Computed values

r²SCAN predicts that Ti4AuAsN2 (No. 187) has a volume per atom of 13.1 Å³ per atom.
r2SCAN+D3(BJ) predicts that ordered Hf0.5Zr0.5VSe4 (No. 10) (at 1 GPa) has a volume per atom of 22.2 Å³ per atom.
EAM (force field) gives gamma′-AlCo3 (+3% biaxial strain in the (001) plane) a volume per atom of 10.1 Å³ per atom.
Experimentally, SrSnO3 (Pnma) has a volume of 13.13 Å³/atom (diffraction). HSE06 gives tetragonal SrSnO3 (I4/mcm) a volume per atom of 13.2 Å³ per atom.
PET-MAD-S 1.6 (machine-learned potential) predicts that CaHgGe (P63mc) has a volume per atom of 23.3 Å³ per atom.
PET-OMat-S (machine-learned potential) gives CdPb4Te2Se3 (No. 8) a volume per atom of 31.6 Å³ per atom.
PBEsol predicts that Al2GeS (No. 122) (at 4 GPa) has a volume per atom of 20.8 Å³ per atom.
SevenNet-0 (machine-learned potential) gives PbMgSSe (No. 166) a volume per atom of 23.7 Å³ per atom.
SevenNet-l3i5 (machine-learned potential) gives LaCoZn3 (No. 221) a volume per atom of 19.3 Å³ per atom.
PBEsol predicts that CaPbAl2O5 (No. 8) has a volume per atom of 11.9 Å³ per atom.
PBEsol predicts that In2BN3 (No. 156) has a volume per atom of 12.2 Å³ per atom.
PBEsol gives Hf3Zr3PdSb2 (No. 189) a volume per atom of 21.0 Å³ per atom.
MACE-MPA-0 (machine-learned potential) gives Ge2ZrSnO6 (Pm) a volume per atom of 14.7 Å³ per atom.
In experiments on C18H12F4 (P-1), the volume is 10.41 Å³/atom (183 K, diffraction). rVV10 gives C18H12F4 (No. 2) (remark: doubtful: the cell isn't fully relaxed) a volume per atom of 9.9 Å³ per atom.
PBEsol gives ordered BeSn0.5Ge0.5P0.5As1.5 (No. 1) a volume per atom of 20.2 Å³ per atom.
In the lab, Nb2O5 (C2/c) shows a volume of 11.91 Å³/atom (diffraction). rev-vdW-DF2 predicts that Nb2O5 (No. 2) (remark: doubtful: a label or description may not fit the structure that was computed) has a volume per atom of 13.3 Å³ per atom.
PBEsol gives SnAl2O4 (No. 63) a volume per atom of 10.5 Å³ per atom.
PBEsol predicts that Ba3Mg4Zn2Sb6 (No. 157) (-2.4% uniaxial strain along [11-20]) has a volume per atom of 30.1 Å³ per atom.
LDA predicts that Ca3GeO5 (P-43m) has a volume per atom of 13.8 Å³ per atom.
When unstrained AuCl3 (P21/c) is measured, the volume is 26.81 Å³/atom (diffraction). rev-vdW-DF2 predicts that AuCl3 (No. 14) (+0.75% biaxial strain in the (001) plane) has a volume per atom of 26.1 Å³ per atom.
PET-OMat-S (machine-learned potential) gives TiFe4Zn (No. 216) (+1.6% biaxial strain in the (110) plane) a volume per atom of 12.7 Å³ per atom.
When CaAgAs (P-62m) is measured, the volume is 21.32 Å³/atom (diffraction). r²SCAN gives CaAgAs (No. 186) a volume per atom of 22.2 Å³ per atom.
HSE06 predicts that ScGa6As7 (R3m) has a volume per atom of 23.6 Å³ per atom.
r²SCAN gives Al3Y3AgCuIn (No. 174) a volume per atom of 21.1 Å³ per atom.
r²SCAN gives ZrTi2PtSi4 (No. 6) (+1.6% biaxial strain in the (001) plane) a volume per atom of 16.2 Å³ per atom.
r2SCAN+SOC gives In5AlP4As2 (No. 156) a volume per atom of 25.7 Å³ per atom.
rev-vdW-DF2 predicts that PtMoSe3Te (Pm) has a volume per atom of 22.2 Å³ per atom.
PBEsol predicts that UCoAl (No. 189) (+1.5% biaxial strain in the (0001) plane) has a volume per atom of 16.2 Å³ per atom.
r²SCAN predicts that LaPdInGa2 (No. 44) has a volume per atom of 21.6 Å³ per atom.
PET-OMAD-S (machine-learned potential) gives CaNiCl6 (No. 148) a volume per atom of 22.1 Å³ per atom.
GFN1-xTB (tight binding) predicts that W8Pt (No. 139) has a volume per atom of 17.3 Å³ per atom.
PBEsol gives NbSnSi6C4Ge4 (No. 38) a volume per atom of 15.9 Å³ per atom.